With r²SCAN, we obtain for orthorhombic zinc metavanadate (Amm2, #38) (at 2 GPa) a volume per atom of 14.4 A^3/atom. Measurements on ZnV2O6 (C2) at ambient pressure find a volume of 11.07 Å³/atom (diffraction).